BaMgO2 in Pnma, orthorhombic by r²SCAN -> hole mass (harmonic mean over directions) 1.452 m_e, shear modulus (Hill average) 45.27 GPa, Young's modulus (Hill average) 117.1 GPa, Poisson's ratio (Hill average) 0.293, longitudinal speed of sound in a polycrystal 5.501 km/s
CoSe, sheet by HSE06 -> work function 4.61 eV
NiPtSb4 in P2/m, monoclinic, (110) surface, 9.5 Å film by WC -> density of states within about 0.2 eV of the Fermi level 0.358 states/eV per atom
InLu2Ni2, thin film exposing the (100) face, about 7 Å thick by HSE06 -> density of states within about 0.2 eV of the Fermi level 0.460 states/eV per atom
MnRh6Cd5 in Cmmm by r²SCAN -> net moment 0.37 μB per atom
ordered In0.25Ga0.125Al0.625As in Pm, monoclinic by HSE06 -> calculated widest gap near the Fermi level 1.721 eV, calculated gap between filled and empty levels 1.721 eV
σ-Ni2O7P2, (010) surface, 14.7 Å film by r2SCAN+rVV10 (remark: not the ground state) -> surface energy 0.94 J/m²
Ag5Zr in P4/mmm, tetragonal, Cd(Ag) defect (site 3 of 3), 1 in 20 by rMS-RPBEl (remark: doubtful: it includes the strain energy of another functional's geometry) -> substitution energy -0.15 eV
LaO4Ta in I4_1/a, tetragonal by r²SCAN -> volume 14.1 Å³ per atom [measured: LaO4Ta (Cmc21): volume 13.70 Å³/atom (diffraction)]
NaPoSe2 in I41/amd, (110) surface, 8.4 Å film by r²SCAN -> ionization potential 4.57 eV
AgO3Ta in P4/mbm, tetragonal, (100) surface, 11.0 Å film by PBEsol -> surface energy 0.96 J/m²
Pt3Al in I4/mcm, Pb substituting for Pt (site 1 of 2), 1 in 24 by r2SCAN+SOC (remark: doubtful: it includes the strain energy of another functional's geometry) -> substitution energy 1.49 eV
ordered Sn0.25Ge0.5Si0.25Se2 in P-4, tetragonal by PBEsol+D3(BJ) -> calculated widest gap near the Fermi level 1.644 eV, calculated gap between filled and empty levels 1.644 eV
AsGeW in C2/m, monoclinic, (010) surface, 6.5 Å film by r2SCAN+SOC (remark: doubtful: it includes the strain energy of another functional's geometry) -> surface energy 1.77 J/m²
ordered Na0.8Li0.2I in Immm, orthorhombic, (010) surface, 12.7 Å film by r²SCAN -> ionization potential 6.24 eV
Ba2Pt6GaAs in R-3m, (11-20) surface, 13.4 Å film by HSE06 -> density of states within about 0.2 eV of the Fermi level 0.317 states/eV per atom
Sr4Zn in Pm-3m, cubic by HSE06 -> density of states within about 0.4 eV of the Fermi level 1.130 states/eV per atom
ordered In0.375Ga0.375Al0.25P in P-4, tetragonal, P(Ga)[0] defect (site 2 of 2), 32-atom cell by PBEsol (remark: doubtful) -> net spin moment of the cell 0.217 μB, largest spin moment on one atom 0.032 μB
Ca2YZn3, thin film exposing the (110) face, about 8 Å thick by MS-B86bl -> work function 3.15 eV
FeRuZn6 in Cmcm by r²SCAN (remark: not the ground state) -> density of states within about 0.4 eV of the Fermi level 0.289 states/eV per atom, spin polarisation near the Fermi level -23.98 %, largest spin moment on one atom 2.375 μB, energy of mixing from RuZn3 and FeZn3 in the I4/mmm structure -27.51 meV/atom
Fe8GaNbTa2 in P3m1, trigonal, V(Ta)[0] defect (next to 12 Fe, 1 Ga and 3 Nb), 36-atom cell by PBEsol (remark: doubtful) -> density of states within about 0.4 eV of the Fermi level 1.096 states/eV per atom, spin polarisation near the Fermi level -2.66 %, largest spin moment on one atom 1.565 μB
CoCuNi in P4/nmm, tetragonal by r²SCAN -> calculated band gap 0.00 eV
TiVO4 in Imm2, (010) surface, 7.5 Å film by HSE06 -> largest spin moment on one atom 0.836 μB
alpha-Ti in P6_3/mmc, hexagonal, (10-11) surface, 6.6 Å film by MEAM (force field) -> surface energy 2.35 J/m² [measured: Ti (P63/mmc): mean surface energy 1.7 J/m²]